Calculated properties

We ran PBE+D3(BJ) on a two-dimensional structure of cadmium difluoride (bilayer, parallel stacking, F above subsurface F) and found that its electron affinity is 5.36 eV.

We ran HSE06 on a two-dimensional structure of tungsten(IV) telluride (untwisted bilayer, Te facing a hollow of the other layer) and found that its calculated minimum direct band gap is 1.576 eV.

We ran PBEsol on Th2P2SeS (P21/m) (superlattice period 2 + 2) and found that its ΔHf is -1.56 eV atom⁻¹.

We ran PBEsol on Ba2F2IBr (P21/m) (2 + 2 superlattice) and found that its volumetric mass density is 5.438 g/cm³, its mean NN distance is 2.901 Å, its unit-cell edge length a is 7.656 Å, its b lattice parameter is 4.544 Å, its cell length c is 9.118 Å and its β angle of the conventional unit cell is 90.40 degrees.

When Ba2AsPBr2 (Pc) (superlattice period 4 + 4) is calculated with PBEsol (remark: doubtful: the gap is so narrow that the bands may be crossed or inverted), the calculated band gap is 0.11 eV.

When HfZrW2C2 (hafnium zirconium tungsten carbide) (P3m1) (superlattice period 1 + 1) is calculated with PET-MAD-S 1.6 (machine-learned potential), the ΔHf is -0.45 eV atom⁻¹.

We ran HSEsol on ScInO3 (scandium indium oxide) (P63/mmc) and found that its calculated band gap is 3.84 eV.

When In2AlAs3 (indium aluminum arsenide) (P3m1) is calculated with PET-OMat-S (machine-learned potential), the average volume per atom is 27.5 Å^3/atom.

When WGeSi (I4mm) is calculated with PBE+SOC, the calculated band gap is 0.00 eV.

We ran EAM (force field) on CoAgCu2 (I4/mmm) (remark: not the ground state) and found that its bulk modulus K is 123 GPa.

We ran PBE on AlGaIn2As2P2 (Pmm2) (superlattice period 1 + 1) and found that its average distance from P to its 4 nearest neighbors is 2.502 Å.

When WS2 (P63/mmc) is calculated with GFN1-xTB (tight binding), the average volume per atom is 17.1 Å^3/atom. In experiments on it, the volume is 17.68 Å³/atom (diffraction).

We ran PBEsol on Cd4S2TeSe (Pm) (superlattice period 2 + 2) and found that its average volume per atom is 27.8 Å^3/atom.

We ran PW91 on a sheet of VTe2 (two layers, parallel, Te over V) and found that its net magnetic moment μ is 0.30 μ_B/atom.

When CoPd (P-6m2) (3 + 3 superlattice) is calculated with PBEsol, the volumetric mass density is 10.83 g/cm³, the mean NN distance is 2.508 Å, the unit-cell edge length a is 2.637 Å, the cell length c is 12.63 Å, the average distance from Co to its 12 nearest neighbors is 2.554 Å and the average distance from Pd to its 12 nearest neighbors is 2.683 Å.

We ran PBE on PtNiGe2 (Pmc21) and found that its density of states N(E) averaged over approximately EF ± 0.4 eV is 0.307 states/eV per atom.